{"compound": "Si11C", "space_group": "P3m1", "method": "r²SCAN", "min. optical phonon freq. at Γ (imag. as negative) [cm^-1]": 72.61}
{"compound": "Ga2SbP", "space_group": "I-42d", "method": "GGA-PBEsol", "computed direct gap Eg,dir [eV]": 0.782}
{"compound": "Mg4LaGa3", "space_group": "P4/mmm", "method": "r²SCAN", "heat of formation [eV per atom]": -0.4}
{"compound": "scheelite-type ZrGeO4", "system": "ε_biax = +4.5% in the (001) plane, all other strains zero", "method": "HSE06+BSE", "RI at 589 nm (incl. excitons)": 2.254}
{"compound": "Ag2Au3Zn", "space_group": "P4/mmm", "system": "on the lattice of Ag2Pd3Zn", "method": "GGA-PBEsol", "min. optical phonon freq. at Γ (imag. as negative) [cm^-1]": 67.30}
{"compound": "NiAs-type AlAs", "space_group": "P6_3/mmc", "system": "-2.4% isotropic strain within the (0001) plane", "method": "r²SCAN", "remark": "doubtful", "strain-induced change in total energy [meV atom⁻¹]": 10.61}
{"compound": "CoNi3Mn4", "space_group": "Im-3m", "method": "mBEEF", "magnetization M [μB/atom]": 2.4}
{"compound": "BaAuCuZn", "space_group": "R3m", "method": "GGA-PBEsol", "room-temperature resistivity [μΩ-cm]": 21}
{"compound": "AgInTe2", "space_group": "R3m", "method": "PBEsol+SOC", "remark": "doubtful: it includes the strain energy of another functional's geometry", "E − E(I-42d) [meV atom⁻¹]": 48.91}
{"compound": "GaPO4", "space_group": "I-4", "system": "+1.5% uniaxial deformation along [110]", "method": "MACE-MPA-0 (machine-learned potential)", "strain-induced change in total energy [meV atom⁻¹]": 0.401, "uniaxial stress (tension positive) [GPa]": 0.536}
{"compound": "PtFe2Ni", "space_group": "R-3m", "method": "r²SCAN", "computed energy gap [eV]": 0.0}
{"compound": "Cd4SnSe3Te2", "space_group": "R3m", "system": "on the lattice of Pb4SnSe3Te2", "method": "PET-OMAD-S (machine-learned potential)", "remark": "doubtful: a control may not isolate what it is meant to, or may not be quite as described", "min. optical phonon freq. at Γ (imag. as negative) [cm^-1]": -39.61}
{"compound": "MgZr3C", "space_group": "Pm-3m", "method": "GGA-PBEsol", "volume per atom [Å3/atom]": 19}
{"compound": "CsScS2", "space_group": "R-3m", "method": "SevenNet-l3i5 (machine-learned potential)", "heat of formation [eV per atom]": -1.7}
{"compound": "Mg4IrCu", "space_group": "I422", "system": "under 2.5 GPa pressure", "method": "r2SCAN+SOC", "computed energy gap [eV]": 0.0}
{"compound": "In5PAs2Sb2", "space_group": "C2/m", "method": "PET-MAD-S 1.6 (machine-learned potential)", "volume per atom [Å3/atom]": 25}
{"compound": "SiSe2", "space_group": "I-42d", "method": "GGA-PBEsol", "volume per atom [Å3/atom]": 25, "experiment": "SiSe2 (Ibam): volume 28.25 Å³/atom (diffraction)"}
{"compound": "ScCo3B2", "space_group": "P6/mmm", "system": "+2% uniaxial deformation along [11-20]", "method": "MACE-MPA-0 (machine-learned potential)", "remark": "without LO-TO splitting", "highest-frequency Γ mode without LO–TO splitting [cm^-1]": 696}
{"compound": "TiCuAl2", "space_group": "P4/mmm", "method": "DFT-LDA", "remark": "without LO-TO splitting", "highest-frequency Γ mode without LO–TO splitting [cm^-1]": 399}
{"compound": "KMgCuS2", "space_group": "P2/c", "system": "under 1.5 GPa pressure", "method": "GGA-PBEsol", "volume per atom [Å3/atom]": 22}
{"compound": "Ce2N2S", "space_group": "P-3m1", "system": "on the lattice of Ce2N2Se", "method": "GGA-PBEsol", "remark": "without LO-TO splitting", "highest-frequency Γ mode without LO–TO splitting [cm^-1]": 449}
{"compound": "Lu2TaNbO8", "space_group": "P2", "method": "WC", "hole conductivity effective mass (directional harmonic mean) [m0]": 1.756}
{"compound": "Cd8SeTe7", "space_group": "P-42m", "method": "GGA-PBEsol", "C13 [GPa]": 36.80, "C33 [GPa]": 53.84, "C44 [GPa]": 19.98, "Hill-averaged Poisson ratio": 0.349, "speed of sound (longitudinal, polycrystalline) [km s⁻¹]": 3.251, "polycrystalline transverse sound velocity [km s⁻¹]": 1.564}
{"compound": "Ag5Sn", "space_group": "P-62m", "system": "+2% biaxial strain in the (0001) plane, other dimensions held", "method": "GGA-PBEsol", "electronic DOS in a window of about ±0.2 eV centered on the Fermi energy [states/eV per atom]": 0.324, "average in-plane stress (tensile positive) [GPa]": 4.312}
{"compound": "PdAg5", "space_group": "Cmmm", "system": "ε_biax = +2.4% in the (100) plane, all other strains zero", "method": "optB88-vdW", "electronic DOS in a window of about ±0.2 eV centered on the Fermi energy [states/eV per atom]": 0.264}
{"compound": "Ba4SrO5", "space_group": "I4/m", "method": "r²SCAN", "remark": "doubtful: two programs disagree under PBEsol", "static relative permittivity": 51}
{"compound": "HfTi2Fe3Al6", "space_group": "Imm2", "method": "r²SCAN", "remark": "doubtful", "hole conductivity effective mass (directional harmonic mean) [m0]": 0.748}
{"compound": "Zn3SeTe2", "space_group": "P6_3mc", "method": "GW (G0W0 from r2SCAN)", "computed energy gap [eV]": 1.8}
{"compound": "K6AgAuO2", "space_group": "P-6m2", "method": "AM05", "remark": "doubtful", "CBM effective mass [m0]": 0.70}
{"compound": "ScInN2", "space_group": "Pmn2_1", "method": "GGA-PBEsol", "heat of formation [eV per atom]": -0.9}
{"compound": "In4Sn", "space_group": "C2/m", "system": "+1.5% isotropic strain within the (001) plane", "method": "HSE", "volume per atom [Å3/atom]": 27}
{"compound": "MgZn3STe3", "space_group": "R3m", "method": "r2SCAN+D3(BJ)-ATM", "CBM effective mass [m0]": 0.16}